DFT results

When SrCo₃O₄ in P4/mmm is calculated with PBEsol+SOC, the mean density of states in a window of roughly ±0.4 eV centred on E_F is 1.034 states/eV per atom, the maximum spin magnetic moment on a single atom is 1.638 μB and the max. abs. orbital moment on a single atom is 0.108 μB.
We ran mBEEF on hcp aluminium and found that its mean density of states in a window of roughly ±0.4 eV centred on E_F is 0.417 states/eV per atom.
When BaSrF₂ in C2/m is calculated with optPBE-vdW, the mean density of states in a window of roughly ±0.4 eV centred on E_F is 0.373 states/eV per atom.
When Sr₂MnO₃ in Immm is calculated with DFT-r2SCAN, the mean density of states in a window of roughly ±0.4 eV centred on E_F is 0.107 states/eV per atom, the DOS spin polarization near E_F is 7.50 % and the maximum spin magnetic moment on a single atom is 3.167 μB.
We ran DFT-HSE06 on ZrTi₂Pd₃Zn₆ in Imm2 and found that its mean density of states in a window of roughly ±0.4 eV centred on E_F is 0.374 states/eV per atom.
We ran WC on ZrScRh10 in C2/m and found that its mean density of states in a window of roughly ±0.4 eV centred on E_F is 1.152 states/eV per atom.
We ran OFR2 on LaZr2Ga2 in Fmmm and found that its mean density of states in a window of roughly ±0.4 eV centred on E_F is 1.108 states/eV per atom.
We ran r²SCAN+D3(BJ) on V₂CAsP in P2/m and found that its mean density of states in a window of roughly ±0.4 eV centred on E_F is 0.416 states/eV per atom and its ω_max(Γ) of the simulation cell is 667.0 cm⁻¹.
We ran AM05 on Sr₄ZnAu in P4/mmm and found that its mean density of states in a window of roughly ±0.4 eV centred on E_F is 1.133 states/eV per atom.
When Co₄Hf₃Ga in Im3̄m is calculated with DFT-HSE06, the mean density of states in a window of roughly ±0.4 eV centred on E_F is 0.353 states/eV per atom, the DOS spin polarization near E_F is 55.42 %, the maximum spin magnetic moment on a single atom is 1.472 μB and the energy relative to the composition-weighted average of CoGa and CoHf in their Pm3̄m forms is 11.23 meV/atom.
When W₂Re₂TeSSe₆ in Pm is calculated with rev-vdW-DF2, the mean density of states in a window of roughly ±0.4 eV centred on E_F is 0.384 states/eV per atom.
We ran DFT-PBEsol on Cu₂NiSiSe₄ in Fmm2 and found that its mean density of states in a window of roughly ±0.4 eV centred on E_F is 0.640 states/eV per atom and its maximum spin magnetic moment on a single atom is 0.343 μB.
We ran DFT-PBEsol on Ti₇TaC₄ in R3m and found that its mean density of states in a window of roughly ±0.4 eV centred on E_F is 0.568 states/eV per atom, its Hill shear modulus is 71.93 GPa, its polycrystalline Young's modulus (Hill) is 186.3 GPa, its elastic tensor component C11 is 280.3 GPa, its elastic tensor component C12 is 100.9 GPa and its elastic tensor component C13 is 72.62 GPa.
We ran vdW-DF-cx on Ir₂AgAuSn₈ in I4/mmm (under +4.5% shear between [001] and [100]) and found that its mean density of states in a window of roughly ±0.4 eV centred on E_F is 0.443 states/eV per atom.
We ran MGGAC on Ba₃FeBi₂O₉ in P3̄m1 and found that its mean density of states in a window of roughly ±0.4 eV centred on E_F is 0.071 states/eV per atom, its DOS spin polarization near E_F is -40.32 % and its maximum spin magnetic moment on a single atom is 4.054 μB.
We ran DFT-r2SCAN on Al2InP3 in P6322 (-3.6% biaxial strain in the (10-10) plane, other dimensions held) and found that its mean density of states in a window of roughly ±0.4 eV centred on E_F is 0.235 states/eV per atom, its ΔE vs. the undeformed cell is 37.59 meV/atom and its mean in-plane stress σ_∥ (positive = tensile) is -10.31 GPa.
We ran BLYP on LaMnSi3 in Fmm2 and found that its mean density of states in a window of roughly ±0.4 eV centred on E_F is 0.681 states/eV per atom.
When hexagonal magnesium diboride is calculated with OFR2, the mean density of states in a window of roughly ±0.4 eV centred on E_F is 0.225 states/eV per atom.
When SrAg₄Zn in P6̄m2 is calculated with rMS-RPBEl (remark: doubtful), the mean density of states in a window of roughly ±0.4 eV centred on E_F is 0.368 states/eV per atom.
When alpha-titanium in P6₃/mmc is calculated with DFT-PBEsol, the mean density of states in a window of roughly ±0.4 eV centred on E_F is 1.294 states/eV per atom, the Hill shear modulus is 45.26 GPa, the polycrystalline Young's modulus (Hill) is 120.5 GPa, the elastic tensor component C11 is 179.9 GPa, the elastic tensor component C12 is 93.00 GPa and the elastic tensor component C13 is 82.30 GPa. As measured, it has a shear modulus of 44.8 GPa (polycrystal, 298 K), a Young's modulus of 117 GPa (hcp), a C11 of 162.4 GPa (single crystal), a C12 of 92 GPa (hcp alpha, single crystal, ultrasonic) and a C13 of 68 GPa (hcp, single crystal, 73 K).
We ran DFT (LDA) on W₂InGaO₈ in Imm2 (remark: doubtful: a missing or small moment may come from starting with too little spin, or none) and found that its mean density of states in a window of roughly ±0.4 eV centred on E_F is 0.445 states/eV per atom.
When ZrTiTa2Mo6 in Amm2 is calculated with SCAN, the mean density of states in a window of roughly ±0.4 eV centred on E_F is 0.826 states/eV per atom.
When La3AlO in Pm-3m is calculated with TPSS, the mean density of states in a window of roughly ±0.4 eV centred on E_F is 0.685 states/eV per atom.
When MoTi₅N₆ in P4/mmm is calculated with DFT-HSE06, the mean density of states in a window of roughly ±0.4 eV centred on E_F is 0.373 states/eV per atom.